Simulation summary

zinc(II) selenide; DFT (PBEsol); volume: 22.3 Å³/atom [experiment: volume = 22.55 Å³/atom (diffraction)]
antifluorite potassium chloroplatinate; DFT (r2SCAN); volume: 26.0 Å³/atom [experiment: volume = 25.77 Å³/atom (295 K, diffraction)]
alpha-titanium (space group P63/mmc, hexagonal); DFT (LDA); volume: 16.1 Å³/atom [experiment: volume = 17.66 Å³/atom (diffraction)]
gallium(III) arsenide; PET-OMAD-S (machine-learned potential); volume: 22.7 Å³/atom [experiment: volume = 22.59 Å³/atom (diffraction)]
cubic boron monophosphide, ε_[001] = +1.6%, uniaxial; PET-MAD-S 1.6+D3(BJ) (machine-learned potential); volume: 11.7 Å³/atom [experiment: unstrained BP (F-43m): volume = 11.77 Å³/atom (diffraction)]
cristobalite-type BAsO4 (space group I-4), at 9 GPa; DFT (PBEsol); volume: 10.1 Å³/atom [experiment: BAsO4 (I-4) at ambient pressure: volume = 11.26 Å³/atom (diffraction)]
SnTiC2 (space group P-4m2, tetragonal); PET-MAD-S 1.6 (machine-learned potential); volume: 14.6 Å³/atom
KTaO3 (space group Pm-3m), -2% biaxial strain in the (001) plane; PET-OMAD-S+D3(BJ) (machine-learned potential); volume: 12.0 Å³/atom [experiment: unstrained KTaO3 (Pm-3m): volume = 12.69 Å³/atom (298 K, diffraction)]
AlB2-type niobium diboride; WC; volume: 9.1 Å³/atom
In2Bi (space group Fm-3m, cubic); DFT (PBE); volume: 34.7 Å³/atom
wurtzite AlN (space group P63mc), -2.25% uniaxial strain along [11-20]; PET-OMAD-S (machine-learned potential); volume: 10.3 Å³/atom [experiment: unstrained AlN (P63mc): volume = 10.43 Å³/atom (diffraction)]
zinc aluminate spinel (space group Fd-3m, cubic), ε_[001] = +2.4%, uniaxial; PBEsol+D3; volume: 9.5 Å³/atom [experiment: unstrained ZnAl2O4 (Fd-3m): volume = 9.46 Å³/atom (diffraction)]